SnSiO4 (space group P21212) | SevenNet-0 (machine-learned potential) | cell volume per atom: 10.0 Å^3/atom
YNbO4 (space group P21), (100) surface, 15.3 Å film | GGA-PBEsol | surface formation energy: 1.04 J/m²
Hf2ZrTi2N5 (space group C2/m), neutral N vacancy (next to 2 Hf, 2 Ti and 2 Zr), 30-atom cell, from the pure elements | PET-MAD-S 1.6 (machine-learned potential) | defect formation enthalpy ΔHf: 3.06 eV
PtSn3Se2S6 (space group R-3m) | PET-OMat-S (machine-learned potential) | cell volume per atom: 24.6 Å^3/atom
(11-20) AlGaPSb surface (space group R3m), 8.3 Å thick film | GGA-PBE | electron affinity (EA): 4.02 eV
orthorhombic tridymite (SiO2) (space group C2221), (110)-oriented surface, 4.4 Å thick film | GGA-PBE | electron affinity (EA): 2.59 eV; vs experimental value: SiO2 (phase not stated): electron affinity 0.9 eV
Al3YN4 (space group Cmmm) | GGA-PBEsol | ρ: 4.721 g/cm³ | ⟨dNN⟩: 2.081 Å | lattice parameter a: 6.095 Å | cell parameter along the b axis: 8.523 Å | c lattice constant: 3.059 Å | mean nearest-neighbour (NN) distance of aluminum for a coordination number of 6: 2.115 Å
Ga6N5P (space group P3m1), neutral Li at an interstitial site, 36-atom cell, chemical potentials of the pure elements | r²SCAN | defect formation enthalpy ΔHf: 1.31 eV
Sn5Li2 (space group P4/mbm) | GGA-PBEsol (remark: doubtful) | electronic DOS in a window of about ±0.4 eV centered on the Fermi energy: 0.346 states/eV per atom
TaSnSe2S2, sheet | GGA-PBEsol | electronic DOS in a window of about ±0.4 eV centered on the Fermi energy: 0.325 states/eV per atom | mixing energy relative to isostructural TaSnS4 and TaSnSe4 sheets: -7.527 meV per atom
MgBaLi2AsPO8 (space group P3) | PBE0@PBE | computed largest gap near EF: 7.118 eV | computed HOMO-LUMO gap: 7.118 eV
Ag2La (space group Imma) | r2SCAN+SOC (remark: doubtful: it includes the strain energy of another functional's geometry) | ΔEf: -0.29 eV per atom
Al2GaInN4 (space group I-4) | HSEsol | computed band gap: 3.27 eV
(100) rutile SnO2 surface, 9.5 Å thick film | GGA-PBEsol | ionisation energy: 8.06 eV; vs experimental value: SnO2 (rutile, P42/mnm): ionisation energy 8.5 eV
AgRbO (space group I4/mmm), Pb-for-Ag substitution, sublattice concentration 1/12 | DFT-LDA (remark: doubtful: the moment doesn't fit the electron count, so bands are partly filled on this k-mesh) | total magnetic moment per cell: 0.750 μ_B | largest local magnetic moment (spin contribution): 0.439 μ_B
FeKS2 (space group C2/c), Se-for-S substitution, sublattice concentration 1/16 | GGA-PBEsol | largest local magnetic moment (spin contribution): 2.689 μ_B